Q: What does a hybrid's calculation of manganese's light (HSE06 ΔSCF on r2SCAN+U's structure, scaled to measurement) give for Cd2MgS3 [Cmc21]?
A: The emission energy E_em of Mn²⁺ is 2.209 eV.

Task: estimate the r2SCAN result for a (111) slab of ZnIrTi6 [Pm-3].
Answer: γ_surf 2.01 J/m2

Task: estimate the r2SCAN result for a (100) slab of Sn3Ca2O8 [C2/m].
Answer: IP 4.43 eV

Task: estimate the r2SCAN+rVV10 result for GdO3N [Cmme].
Answer: enthalpy of formation -1.91 eV atom⁻¹

Q: What does r2SCAN give for Al2V5C3 [R-3m]?
A: The atomic volume is 11.2 Å³/atom.

Task: estimate the r2SCAN result for IrZnCa2O6 [P21/c].
Answer: atomic volume 11.5 Å³/atom

Task: estimate the the study of a defect (r2SCAN+rVV10, against HSE06's band edges) result for B_{C} in AgC6F5 (pentafluorophenylsilver) [Cmcm].
Answer: defect formation energy at mid-gap under the most favorable growth conditions 3.83 eV

Task: estimate the r2SCAN result for Tc2HfPa [Fm-3m].
Answer: enthalpy of formation -0.38 eV atom⁻¹

Task: estimate the r2SCAN+rVV10 result for BaSiP2O8 [C2/m].
Answer: bulk elastic modulus 92 GPa

Task: estimate the r2SCAN result for beta-cadmium uranate.
Answer: density ρ 8.05 g/cm^3, energy relative to the most stable decomposition products -54 meV/atom and energy of cohesion 5.64 eV atom⁻¹

Task: estimate the r2SCAN result for calcium dissolved at low concentration in ScGe2 (scandium digermanide) [Cmcm].
Answer: solution enthalpy ΔH_sol of calcium -0.61 eV, ΔH_sol(Ca) at saturation 1.07 eV, volume change per Ca solute atom 10.6 Å^3 and binding energy of the calcium–vacancy complex 0.26 eV

Q: What does PBEsol give for La11Au12Bi16As [P1]?
A: The enthalpy of formation is -0.75 eV atom⁻¹.

Q: What does r2SCAN+rVV10 give for SnC2O4 (tin(II) oxalate) [C2/c]?
A: The density ρ is 3.68 g/cm^3, the energy relative to the most stable decomposition products is 170 meV/atom and the energy of cohesion is 5.59 eV atom⁻¹.

Task: estimate the r2SCAN+rVV10 result for a (101) slab of Sc2Ge [Pnma].
Answer: γ_surf 1.51 J/m2

Task: estimate the HSE06 result for Nd2O2S (neodymium oxysulfide) [P-3m1] (remark: 4f moments left out).
Answer: magnetization M 0.00 Bohr magnetons per atom

Q: What does G0W0 with spin-orbit coupling give for LiGaPO4F [P-1]?
A: The calculated band-gap energy is 8.36 eV.

Q: What does r2SCAN give for Mo7W24Sb [Fm-3m] (remark: with spin-orbit coupling)?
A: The energy relative to the most stable decomposition products is 69 meV/atom.

Q: What does r2SCAN give for a (11-20) slab of BiAu2Pd3 [P-3m1]?
A: The γ_surf is 0.91 J/m2.

Task: estimate the r2SCAN result for alpha-Ta2C [P-3m1].
Answer: atomic volume 13.8 Å³/atom
In the lab, Ta2C (P-3m1) shows a volume of 13.77 Å³/atom (293 K, diffraction).

Task: estimate the r2SCAN+rVV10 result for Al2FeZr6 [P-62m].
Answer: enthalpy of formation -0.27 eV atom⁻¹

Q: What does HSEsol give for SrMg8Hg16Cd7S32 [I-42m]?
A: The enthalpy of formation is -0.75 eV atom⁻¹.

Task: estimate the r2SCAN result for Ta4K2O11 [R-3c].
Answer: hole polaron level above the VBM 2.10 eV, self-trapping energy E_ST of a hole 0.72 eV and STH level depth on oxygen 2.10 eV

Q: What does r2SCAN+rVV10 give for orthorhombic palladium disulfide [Pbca]?
A: The bulk elastic modulus is 53 GPa.

Q: What does G0W0 from r2SCAN give for ZnMg2Te3 [Cc] (start: r²SCAN)?
A: The smallest vertical quasi-particle gap at the G₀W₀ level with an r²SCAN reference is 3.51 eV and the direct QP gap minus fundamental QP gap (G_0W_0 from r2SCAN) is 0.00 eV.

Q: What does r2SCAN+rVV10 give for InWO4 [Cmmm] (remark: the magnetic order is undecided)?
A: The magnetization M is 0.17 Bohr magnetons per atom.

Q: What does r2SCAN give for ZrPbO4 [I41/a]?
A: The enthalpy of formation is -2.31 eV atom⁻¹.

Task: estimate the RPBE result for a (110) slab of Pd5Ge2 [C2/c].
Answer: γ_surf 0.93 J/m2

Q: What does r2SCAN+rVV10 give for a (10-12) slab of GaNi2Y [P63/mmc] (nonmagnetic calculation)?
A: The γ_surf is 1.79 J/m2.

Q: What does r2SCAN+rVV10 give for defect chalcopyrite cadmium thiogallate [I-4]?
A: The density ρ is 4.03 g/cm^3, the energy relative to the most stable decomposition products is -29 meV/atom and the energy of cohesion is 3.64 eV atom⁻¹.
Experiment gives it a density of 4.03 g/cm³ (defect chalcopyrite).

Q: What does LDA give for TaTe2 (tantalum ditelluride) [P63/mmc]?
A: The density ρ is 9.52 g/cm^3, the energy relative to the most stable decomposition products is 50 meV/atom and the density of states at the Fermi energy is 1.14 per eV per atom.
Measurements on TaTe2 (phase not stated) find a density of 9.4 g/cm³ (monoclinic).

Task: estimate the r2SCAN+rVV10 result for NbSiTe6 [C2/m].
Answer: density ρ 6.42 g/cm^3, energy relative to the most stable decomposition products 60 meV/atom, energy of cohesion 3.54 eV atom⁻¹ and density of states at the Fermi energy 0.45 per eV per atom

Q: What does the study of adsorption in HSE06 (starting from r2SCAN+rVV10's structures) give for a (110) slab of antifluorite magnesium germanide?
A: The HSE06 adsorption energy of O is -0.29 eV, the HSE06 adsorption energy of S is -1.08 eV and the difference in adsorption energies (O minus S) at the HSE06 level is 0.795 eV.